DFT results

According to EAM (force field), hcp gold (space group P63/mmc, hexagonal) has a cell volume per atom of 17.0 Å³ per atom. When Au (P63/mmc) is measured, the volume is 17.77 Å³/atom (diffraction). At the PET-OMat-S (machine-learned potential) level, Al3 As3 In1 Sb1 (space group P3m1, trigonal) ((10-10) biaxial strain, ε = +3%) shows a cell volume per atom of 27.7 Å³ per atom.